Formula & Space group & measured & Method & Formation energy from the elements [eV/atom] \\
\hline
SrCaGe & F-43m & - & r²SCAN & -0.67 \\
tetragonal LaThH4 & P4/mmm & - & r²SCAN & -0.67 \\
TaN & P-62m & TaN (hexagonal): formation enthalpy -251 kJ/mol (298 K) & r²SCAN & -1.36 \\
full-Heusler Co2MnAl & - & Co2MnAl (alloy, Pm-3m): formation enthalpy -110.4 kJ/mol (298 K, high-temperature direct synthesis calorimetry) & r²SCAN & -0.36 \\
monoclinic Cu2Al6O5(BO3)4 & Cm & - & r²SCAN & -2.71 \\
monoclinic Sr3Ge4P6 & P21/m & - & r²SCAN & -0.65 \\
orthorhombic Cd3Zn2TeSe4 & Imm2 & - & HSE06+D3 & -0.68 \\
SrNi2P4 & Fddd & - & r²SCAN & -0.73 \\
MgAgAs-type TiPtGe & - & - & r²SCAN & -0.98 \\
NiAs-type ScTe & - & - & GGA-PBEsol & -1.23 \\
tetragonal Mg3Rh5B2 & P4/mbm & - & r²SCAN & -0.60 \\
rhombohedral Bi2FeGaO6 & R3 & - & r²SCAN & -1.55 \\
monoclinic Cr2(PO4)(P2O7) & C2/c & - & r2SCANh & -2.35 \\
P2-NaCoO2 & P63/mmc & - & r2SCAN+rVV10 & -1.62 \\
La2CCl & R-3m & - & r2SCAN+rVV10 & -1.30 \\
orthorhombic Hf4GaN2 & Cmcm & - & r²SCAN & -1.30 \\
orthorhombic YNiO3 & Pnma & - & r²SCAN & -2.52 \\
monoclinic Cs2TeSe4 & C2/m & - & r2SCAN+rVV10 & -0.78 \\
Hg2CdTe2S & Imm2 & - & r2SCAN+rVV10 & -0.31 \\
HBO2 & P21/c & formation enthalpy -797.5 kJ/mol (II, monoclinic, 298 K) & r2SCAN+rVV10 & -2.04 \\
monoclinic Rb2Pb2Te3 & C2/c & - & r2SCAN+rVV10 & -0.80 \\
Ti2Ni & I4/mmm & Ti2Ni (Fd-3m): formation enthalpy -20 kcal/mol (298 K) & r²SCAN & -0.28 \\
cordierite (Mg2Al4Si5O18) & - & formation enthalpy -9161.5 kJ/mol (cordierite, 298.15 K) & r²SCAN & -3.14 \\
Al2CS & I-42d & - & r²SCAN & -0.72 \\